Simulation summary

hexagonal PtSrP [P-6m2, hexagonal]
functional: PBEsol
remark: without LO-TO splitting
highest Γ-point phonon frequency: 317 cm⁻¹

Cd2Fe3Si [R-3m]
functional: SevenNet-0 (machine-learned potential)
Hill shear modulus: 34.07 GPa
aggregate Young's modulus Y (VRH): 92.69 GPa
C11: 147.0 GPa
C12: 87.46 GPa
C13: 88.42 GPa
C33: 175.4 GPa

rocksalt InP [Fm-3m, cubic], -2.25% strain applied along the [111] axis
functional: r2SCAN
V/N: 20.6 Å³ per atom
expt.: unstrained InP (F-43m): volume 25.27 Å³/atom (diffraction)

spinel In2CdO4 [Fd-3m, cubic], (111) plane strained biaxially by +1.2%
functional: r2SCAN
remark: without LO-TO splitting
highest Γ-point phonon frequency: 590 cm⁻¹

NaRbK2OI2 [I4mm]
functional: PBEsol
Hill shear modulus: 6.75 GPa
aggregate Young's modulus Y (VRH): 17.61 GPa
C11: 31.34 GPa
C12: 6.02 GPa
C13: 8.07 GPa

inverse Heusler SnRuMn2, (111) plane strained biaxially by -1%
functional: LDA
magnetization M: 1.63 Bohr magnetons per atom

monoclinic ordered In0.75Al0.25N [Cm, monoclinic], keeping the Ga3AlN4 lattice
functional: SCAN0
remark: doubtful
computed band-gap energy: 1.60 eV

tetragonal ZrY2N3 [I4/mmm, tetragonal]
functional: PBEsol
DOS within ~0.2 eV of EF: 0.184 states/eV per atom
Hill shear modulus: 145.4 GPa
aggregate Young's modulus Y (VRH): 350.3 GPa
C11: 381.6 GPa
C12: 124.3 GPa
C13: 86.04 GPa

Nb2GaC MAX phase [P63/mmc]
functional: PBEsol
V/N: 14.2 Å³ per atom

Zr4Fe2Pt2Bi3Sb [C2]
functional: PBEsol
lowest q = 0 optical phonon frequency ν_opt (minus sign if imaginary): 78.98 cm⁻¹

cubic HgTa3 [Pm-3n, cubic]
functional: HSE12
DOS within ~0.2 eV of EF: 1.159 states/eV per atom

monoclinic GaInB3As5 [Cm, monoclinic]
functional: r2SCAN
unit-cell parameter a: 19.08 angstrom
lattice constant b: 3.638 angstrom
unit-cell parameter c: 5.345 angstrom
density ρ: 5.515 g/cm^3
average nearest-neighbor distance ⟨dNN⟩: 2.188 angstrom
lattice angle β of the conventional cell: 106.2 degrees

tetragonal AlN [P4_2/mnm, tetragonal], (110) plane strained biaxially by +1%
functional: HSE06
computed band-gap energy: 5.09 eV
expt.: unstrained AlN (2H, P63mc): band gap 6.2 eV (300 K)

Y2ScAg3O6 [C2/m]
functional: LDA
V/N: 14.8 Å³ per atom

tetragonal Ru2BaBP [I4mm, tetragonal]
functional: PBEsol
DOS within ~0.2 eV of EF: 0.239 states/eV per atom
Hill shear modulus: 52.60 GPa
aggregate Young's modulus Y (VRH): 133.2 GPa
C11: 229.5 GPa
C12: 76.28 GPa
C13: 50.40 GPa

tetragonal Cu2ZrSc [P4mm, tetragonal]
functional: MACE-MPA-0 (machine-learned potential)
Hill shear modulus: 40.48 GPa
aggregate Young's modulus Y (VRH): 105.9 GPa
C11: 132.8 GPa
C12: 71.46 GPa
C13: 78.46 GPa
C33: 109.1 GPa